Computed values

[r²SCAN] Sn7Fe5 (I4mm): length of lattice vector a = 8.502 Å, unit-cell parameter c = 6.543 Å
[r²SCAN] Al4Pt2Ir (C2/m): length of lattice vector a = 7.316 Å, b-axis lattice constant = 4.224 Å, unit-cell parameter c = 7.283 Å, mass density = 10.81 g/cm3, mean NN distance = 2.535 Å, mean Ir–neighbor distance (14 nearest neighbors) = 2.774 Å
[HSE] Ga2Te5 (I4/m), Te-site Mg (4-fold site), 1/40 substitution: length of lattice vector a = 8.129 Å, unit-cell parameter c = 6.912 Å, mean dopant-site bond length (CN = 4) = 2.925 Å, ΔV/V (per-atom volumes) = 0.165 %
[r²SCAN] Ag3Pt2Sc3 (P-62m): length of lattice vector a = 7.282 Å, unit-cell parameter c = 3.284 Å, mass density = 9.343 g/cm3, mean NN distance = 2.768 Å, minimum interatomic distance = 2.733 Å
[r²SCAN] In3AlSb4 (I-42m), Ga substituting for In (site 2 of 2), 1 in 12: length of lattice vector a = 6.439 Å, unit-cell parameter c = 12.82 Å, mean dopant-site bond length (CN = 4) = 2.688 Å, ΔV/V (per-atom volumes) = -1.216 %
[GGA-PBEsol] Sc3GeS2, (001)-oriented slab, slab thickness ca. 11 Å, Miller indices {110} referred to the underlying cubic lattice: length of lattice vector a = 3.707 Å, b-axis lattice constant = 5.256 Å, mean NN distance = 2.581 Å, thickness d from the bottommost to the topmost atom = 9.401 Å
[r²SCAN] AlGa6P2As5 (Cm), Ga-site Si (site 6 of 6), 1/12 substitution: length of lattice vector a = 17.11 Å, b-axis lattice constant = 4.023 Å, unit-cell parameter c = 9.649 Å, mean dopant-site bond length (CN = 4) = 2.385 Å, ΔV/V (per-atom volumes) = 0.104 %
[rev-vdW-DF2] Si2S3 (R-3): length of lattice vector a = 5.850 Å, unit-cell parameter c = 20.35 Å, mass density = 2.517 g/cm3, mean NN distance = 2.316 Å, mean Si–neighbor distance (3 nearest neighbors) = 2.331 Å
[HSE] Y2SrF8 (C2), F-site S (site 3 of 4), 1/24 substitution: length of lattice vector a = 13.67 Å, b-axis lattice constant = 4.292 Å, unit-cell parameter c = 5.754 Å, mean dopant-site bond length (CN = 2) = 2.640 Å, ΔV/V (per-atom volumes) = 5.759 %
[r²SCAN] WMnGa2O8 (Cmmm), Ga-site Hg, 1/8 substitution: length of lattice vector a = 6.348 Å, b-axis lattice constant = 6.735 Å, unit-cell parameter c = 5.877 Å, mean dopant-site bond length (CN = 6) = 2.165 Å, ΔV/V (per-atom volumes) = 2.844 %
[r²SCAN] PtLuAs (P63/mmc): length of lattice vector a = 4.231 Å, unit-cell parameter c = 14.95 Å
[r²SCAN] Al2B6N5P3 (P3m1), P-site Se (site 1 of 3), 8.33% Se substitution: length of lattice vector a = 2.957 Å, unit-cell parameter c = 19.78 Å, mean dopant-site bond length (CN = 4) = 2.004 Å, ΔV/V (per-atom volumes) = 0.555 %
[r²SCAN] Cu3BaO4 (Cmmm), Cu-site W (site 1 of 2), 1/12 substitution: length of lattice vector a = 5.599 Å, b-axis lattice constant = 11.05 Å, unit-cell parameter c = 3.990 Å, mean dopant-site bond length (CN = 4) = 1.881 Å, ΔV/V (per-atom volumes) = 3.276 %
[r²SCAN] Zn3Be3SeTe5 (P3m1), Te-site Sb (site 5 of 5), 1/15 substitution: length of lattice vector a = 4.081 Å, unit-cell parameter c = 20.42 Å, mean dopant-site bond length (CN = 4) = 2.551 Å, ΔV/V (per-atom volumes) = -0.419 %
[GGA-PBEsol] CeAgPb (P63mc), Sb substituting for Pb, 1 in 12: length of lattice vector a = 4.847 Å, unit-cell parameter c = 7.398 Å, mean dopant-site bond length (CN = 10) = 3.189 Å, ΔV/V (per-atom volumes) = -0.245 %
[r²SCAN] Au2PtBa6P (R3): length of lattice vector a = 8.044 Å, unit-cell parameter c = 22.70 Å
[GGA-PBEsol] ilmenite-type MgGeO3 (R-3): length of lattice vector a = 4.962 Å, unit-cell parameter c = 13.77 Å [experimental value: a = 4.932, c = 13.723 Å (ilmenite, 40 K, X-ray powder diffraction)]
[r²SCAN] Sr3HfV2O9 (P-3m1), Cr substituting for V, 1 in 4: length of lattice vector a = 5.555 Å, unit-cell parameter c = 6.810 Å, mean dopant-site bond length (CN = 6) = 1.962 Å, ΔV/V (per-atom volumes) = 0.005 %
[r²SCAN] AlH3 (Cmcm): length of lattice vector a = 6.473 Å, b-axis lattice constant = 11.05 Å, unit-cell parameter c = 6.547 Å [experimental value: a = 6.47, b = 11.117, c = 6.562 Å (powder neutron diffraction, on the paper's own axes)]
[r²SCAN] D022 Al3Ta (I4/mmm), Ta-site Pb, 1/9 substitution: length of lattice vector a = 3.888 Å, unit-cell parameter c = 8.535 Å, mean dopant-site bond length (CN = 12) = 2.945 Å, ΔV/V (per-atom volumes) = 3.107 %
[r²SCAN] Mg6La2Si3 (P31m): length of lattice vector a = 8.215 Å, unit-cell parameter c = 4.351 Å
[r²SCAN] ordered In0.2Al0.8P0.6Sb0.4 (R3m): length of lattice vector a = 4.130 Å, unit-cell parameter c = 50.64 Å
[r²SCAN] AlTi3 (I4/mmm), Al-site Pb, 1/9 substitution: length of lattice vector a = 3.962 Å, unit-cell parameter c = 8.592 Å, mean dopant-site bond length (CN = 12) = 2.945 Å, ΔV/V (per-atom volumes) = 1.315 %
[r²SCAN] Sn3AgPd12 (P4/mmm), Sn-site Sb (site 1 of 2), 1/6 substitution: length of lattice vector a = 4.002 Å, unit-cell parameter c = 15.90 Å, mean dopant-site bond length (CN = 12) = 2.829 Å, ΔV/V (per-atom volumes) = 0.159 %